Computed values

Within PET-MAD-S 1.6 (machine-learned potential), Mg₃BN₃ (#123) (under biaxial strain of +0.75% in the (100) plane) is found to have a lowest optical phonon at the zone centre (negative if imaginary) of 152.0 cm⁻¹.
beta-InSe was studied in r2SCAN+D3(BJ), where its volume equals 29.7 Å³ per atom.
Within OFR2, Au₂Ca (#191) is found to have a formation energy of -0.69 eV per atom.
Within HSE03, Pt2ZnGe2 (P-3m1) (at 4 GPa) is found to have a calculated band gap of 0.00 eV.
rock-salt YN (under biaxial strain of +0.8% in the (110) plane) was studied in HSE06 (remark: without LO-TO splitting), where its highest zone-center phonon equals 213 cm⁻¹.
PtTa₂ (#139) was studied in LDA (remark: doubtful: it includes the strain energy of another functional's geometry), where its formation energy equals -0.41 eV per atom.
TcTlCsFCl₅ (#99) was studied in LDA, where its calculated band gap equals 0.00 eV.
BaSr3O3 (Imm2) (+1% biaxial strain in the (001) plane, other dimensions held) was studied in r2SCAN, where its calculated band gap equals 0.43 eV.
SnFe₂BaO₆ (#123) was studied in MACE-MPA-0 (machine-learned potential), where its bulk modulus equals 150 GPa.
Sn₃BaS₄ (#65) (cell parameters taken from BaPb₃S₄) was studied in r2SCAN, where its elastic Debye temperature equals 254.1 K.
In experiments on YSe (Fm-3m), the volume is 23.19 Å³/atom (diffraction). Within r2SCAN, NaCl-type YSe is found to have a volume of 23.9 Å³ per atom.
HfIr2Cu (P4/mmm) was studied in LAK, where its formation energy equals -0.68 eV per atom.
Cu₂Pt₂IrCo (#12) was studied in PBEsol+DMFT, where its calculated band gap equals 0.00 eV.
Within PET-OMat-S (machine-learned potential), RhAuCs₂Cl₆ (#225) is found to have a formation energy of -1.21 eV per atom.
Within r2SCAN, AuAg₂Sb₄ (#12) (under biaxial strain of -1% in the (001) plane) is found to have a lattice constant a of 7.734 Å, a lattice constant b of 4.511 Å, a lattice constant c of 10.30 Å, a density of 8.539 g/cm³, a mean distance to the nearest neighbour of 2.852 Å and a shortest distance from Au to its first shell of neighbours of 2.826 Å.
PbSi₈C (#160) was studied in PET-MAD-S 1.6 (machine-learned potential), where its volume equals 19.7 Å³ per atom.